Simulation summary

C20H20AsF6O4S12 (space group P-1), at 1 GPa by rVV10 -> average volume per atom 11.2 Å^3/atom; vs experiment: C20H20AsF6O4S12 (P-1) at ambient pressure: volume = 12.47 Å³/atom (293 K, diffraction)
germanium selenide (GeSe) (space group P6<sub>3</sub>mc) by TM (remark: doubtful: it includes the strain energy of another functional's geometry) -> ΔE (vs. Pmma phase) 172.3 meV/atom
IrPtNiGa (space group P4/nmm) by MACE-MPA-0 (machine-learned potential) -> min. optical phonon freq. at Γ (imag. as negative) 58.77 cm-1
Cd<sub>6</sub>S<sub>2</sub>SeTe<sub>3</sub> (space group P3m1), +2% [0001] uniaxial strain by DFT-HSE06 -> unit-cell edge length a 4.404 angstrom, c-axis lattice parameter 22.22 angstrom, ρ 5.342 g/cc, mean nearest-neighbour (NN) spacing 2.664 angstrom, minimum distance from Se to its nearest neighbors 2.674 angstrom, longest Se–neighbour distance in the first coordination sphere 2.692 angstrom
sodium titanium disulfide (NaTiS<sub>2</sub>) (space group P-3m1), under 10 GPa by AM05 -> average volume per atom 15.9 Å^3/atom; vs experiment: NaTiS2 (R-3m) at ambient pressure: volume = 17.87 Å³/atom (diffraction)
Hf<sub>3</sub>Ni<sub>3</sub>Ge<sub>2</sub>Si (space group P-62m), (10-10) in-plane biaxial strain of +2.4% by SevenNet-0 (machine-learned potential) -> average volume per atom 15.3 Å^3/atom
Hf2TiPd4As4 (space group Pm) by M06-SX -> calculated electronic band gap 0.00 eV
ScRh2Ga4 (space group R-3m) by optB88-vdW -> density of states within about 0.2 eV of the Fermi energy 0.521 states/eV per atom
HgZn<sub>3</sub>S<sub>3</sub>Te (space group R3m), (0001) in-plane biaxial strain of +0.8% by DFT-r2SCAN -> strain perpendicular to the (0001) plane -0.508 %
Cs2NaLi2Br5 (space group P1), -3% uniaxial strain along [100] by DFT-PBEsol -> average volume per atom 32.2 Å^3/atom
Pd<sub>3</sub>O<sub>8</sub> (space group R-3) by MACE-MPA-0 (machine-learned potential) -> C44 25.02 GPa, polycrystalline Poisson's ratio ν (Hill average) 0.337, longitudinal sound velocity v<sub>l</sub> (polycrystalline) 4.774 km/s, transverse elastic wave velocity in the polycrystal 2.368 km/s, elastic Debye temperature θ<sub>D</sub> 346.7 K
tetragonal strontium zirconate, under 6 GPa by DFT-r2SCAN -> relative volume change -3.500 %
Ag4NiIn3 (space group P2/m) by PET-OMat-S (machine-learned potential) -> formation energy from the elements 0.01 eV/atom
RhIrAl (space group Fmmm) by DFT-r2SCAN (remark: doubtful: it includes the strain energy of another functional's geometry) -> formation energy from the elements -0.35 eV/atom
Ti3Mn8Al (space group P3m1) by MACE-MPA-0 (machine-learned potential) -> bulk modulus B<sub>0</sub> 176 GPa
NiPt<sub>4</sub>Al<sub>5</sub> (space group P3m1) by r2SCAN+rVV10 (remark: doubtful: it includes the strain energy of another functional's geometry) -> formation energy from the elements -0.49 eV/atom
HfNbAg (space group I4mm) by DFT-HSE06 (remark: doubtful: it includes the strain energy of another functional's geometry) -> formation energy from the elements 0.11 eV/atom
MnCo<sub>2</sub>Pt<sub>5</sub> (space group Cmmm) by WC -> net magnetic moment μ 1.02 μ_B/atom
Cu6Hf2TaAs6 (space group P-31m), -1.5% biaxial strain in the (11-20) plane by optPBE-vdW -> average volume per atom 17.1 Å^3/atom
Sb<sub>2</sub>Ga<sub>2</sub>Se<sub>3</sub>Te<sub>3</sub> (space group R3m) by TASK -> density of states within about 0.2 eV of the Fermi energy 0.063 states/eV per atom
TiNbMo<sub>2</sub>O<sub>6</sub> (space group R3) by PET-OMat-S (machine-learned potential) (remark: doubtful: it relaxed to a cell whose proportions differ from the given one's by over 8%) -> Voigt–Reuss–Hill shear modulus 35.51 GPa, Hill Young's modulus E<sub>H</sub> 100.3 GPa, C11 214.6 GPa, C12 169.5 GPa, C13 185.5 GPa, C33 223.6 GPa
Ti<sub>2</sub>NbCu<sub>6</sub> (space group P6/mmm) by optB88-vdW -> average volume per atom 13.3 Å^3/atom
TiCo<sub>3</sub> (space group I4/mmm) by DFT-r2SCAN (remark: doubtful) -> C12 184.2 GPa, C13 177.4 GPa, C33 179.9 GPa, C44 107.4 GPa, max. atomic spin moment m<sub>s</sub> 1.583 μB, polycrystalline Poisson's ratio ν (Hill average) 0.393
RhPt2NiAl4 (space group Cmmm) by DFT-r2SCAN -> calculated electronic band gap 0.00 eV
Pt2In (space group P63/mmc) by DFT-r2SCAN -> formation energy from the elements -0.42 eV/atom
YGaCO (space group R-3m) by DFT-r2SCAN -> CBM effective mass 0.53 m_e
MgPbSSe (space group R3m) by DFT-PBEsol -> formation energy from the elements -0.91 eV/atom
Sc<sub>2</sub>IrCo (space group P4/mmm) by revTPSS -> density of states within about 0.2 eV of the Fermi energy 0.356 states/eV per atom, avg. Fermi velocity v<sub>F</sub> 5.720 10⁵ m/s, spin polarization around the Fermi energy 36.83 %, max. atomic spin moment m<sub>s</sub> 0.746 μB
indium monoselenide (InSe) (space group C2/m), +1% [100] uniaxial strain by HSE06+D3 -> calculated electronic band gap 1.90 eV; vs experiment: unstrained InSe (ε and β): band gap = 1.25 eV (298 K, direct, approximate)
hexagonal delafossite YCuO<sub>2</sub> by GW (G0W0@HSE06) -> calculated electronic band gap 4.25 eV; vs experiment: YCuO2 (phase not stated): optical gap = 3.5 eV
Ti<sub>4</sub>FeAl<sub>5</sub> (space group P4/mmm) by DFT-PBEsol -> reflectance at 589 nm 53.13 %, refractive index at 589 nm 3.283, 589 nm extinction coefficient 3.110, refractive index at 193 nm 1.779, 193 nm extinction coefficient 2.674
Al<sub>2</sub>TeS<sub>4</sub> (space group C2/m) by PBEsol+D3(BJ) -> calculated electronic band gap 1.49 eV